{"formula": "Ti4InSiN2", "sg": "P-6m2, #187", "xc": "DFT (PBEsol)", "compression modulus [GPa]": 170}
{"formula": "Fe2Co3Pd", "sg": "P4mm, #99", "xc": "SevenNet-0 (machine-learned potential)", "remark": "doubtful: it relaxed to a cell whose proportions differ from the given one's by over 8%", "compression modulus [GPa]": 105}
{"formula": "BaZnGa2Al", "sg": "I-4m2, #119", "xc": "PET-MAD-S 1.6 (machine-learned potential)", "compression modulus [GPa]": 51}
{"formula": "Sc2PdAu3", "sg": "P4mm, #99", "xc": "DFT (PBEsol)", "compression modulus [GPa]": 139}
{"formula": "CdZn3S2Te2", "sg": "R3m", "xc": "DFT (PBEsol)", "compression modulus [GPa]": 55}
{"formula": "Zr2TaRu6In3", "sg": "Cmmm", "xc": "DFT (PBEsol)", "compression modulus [GPa]": 203}
{"formula": "La4SnSe2S", "sg": "I4/mmm, #139", "xc": "PET-OMat-S (machine-learned potential)", "compression modulus [GPa]": 62}
{"formula": "BaLi3", "sg": "Pmmm, #47", "xc": "PET-OMat-S (machine-learned potential)", "compression modulus [GPa]": 11}
{"formula": "Li2PbGeTe3Se", "sg": "Cm, #8", "xc": "MACE-MPA-0 (machine-learned potential)", "compression modulus [GPa]": 18}
{"formula": "Ta3Pd", "sg": "Cmmm", "xc": "r2SCAN meta-GGA", "compression modulus [GPa]": 209}
{"formula": "ScHfMo4", "sg": "F-43m, #216", "xc": "PET-MAD-S 1.6 (machine-learned potential)", "compression modulus [GPa]": 147}
{"formula": "Lu2InBiO6", "sg": "R3, #146", "xc": "MACE-MPA-0+D3(BJ) (machine-learned potential)", "compression modulus [GPa]": 148}
{"formula": "Sr6HfO8", "sg": "Fm-3m", "xc": "SevenNet-0 (machine-learned potential)", "compression modulus [GPa]": 88}
{"formula": "xenotime-type LuPO4", "observed": "bulk modulus = 169.3 GPa (Hill average of elastic constants measured by Brillouin scattering)", "xc": "r2SCAN meta-GGA", "compression modulus [GPa]": 165}
{"formula": "SrCuIn", "sg": "C2/m, #12", "xc": "DFT (PBEsol)", "compression modulus [GPa]": 38}
{"formula": "Mo2PtCo", "sg": "Pmm2, #25", "xc": "HSE06 hybrid DFT", "compression modulus [GPa]": 299}